Lu₅Y₅Ni₄Pt₄Au₂Sn₂Bi₄Sb₄ (No. 82) by DFT (r2SCAN) -> mean atomic volume 23.1 Å3/atom
CoO2 (Pnnm) by PBEsol, Reuss's bound at 300 K -> Reuss-averaged bulk modulus at 300 K (PBEsol) 212.5 GPa
CsMgI₃ (No. 194) by the static χ⁽²⁾, static, by perturbation theory -> static-limit second-order nonlinear coefficient d for identical polarisations at the optimum orientation 0.00 pm/V, powder d_eff in the static limit 0.00 pm/V
Sc₃ZnO (No. 221) by DFT (r2SCAN) -> computed band gap 0.00 eV
Ge3SiO8 (Cmmm), pair: Ge Si by a learned potential, in random cells that it relaxed and DFT didn't -> ordering energy ΔE_ord from a machine-learned interatomic potential, in cells optimised with that potential and not with DFT 2 meV atom⁻¹
MnPd₃O₈ (No. 166) by hybrid DFT (HSE06) -> magnetic moment 0.00 μB/atom
In₃AlGeSiAs₄ (No. 31) by hybrid DFT (HSE06) -> computed band gap 1.09 eV
Ni₆PtO₈ (No. 225) by hybrid DFT (HSE06) -> maximum phonon frequency ω_max at Γ (HSE06, no NAC) 635 cm-1, HSE06 I_IR of the most intense line 4852 km/mol per formula unit, total IR intensity per unit volume (HSE06) 51.03 km/mol per Å³, fraction of the total IR intensity in the strongest line (HSE06) 64 %, position of the strongest IR peak (HSE06) 380 cm-1
Sr4Sb2Se (I-42d), (100) surface, another cut by r2SCAN+rVV10 (remark: may be polar) -> specific surface energy 0.88 J/m²
wolframite-type FeVO₄ by r2SCAN+U -> highest magnetic moment on any atom 3.90 μ_B, magnetisation μ_0M 0.00 T, ferromagnetic stabilization energy relative to the lowest competing magnetic order -28 meV per magnetic atom [experimental value: FeVO4 (P-1): ordered moment 4.51 μB (for Fe, the largest of three sites, along the ellipse's major axis, at 2 K, by neutron diffraction)]
B₃ON₂H (No. 8) by hybrid DFT (HSE06) -> computed band gap 6.25 eV
KNa2CaFe2(PO4)3 (C2/c) by r2SCAN+U -> D_calc 3.35 g/cm3, formation energy with respect to competing phases 34 meV atom⁻¹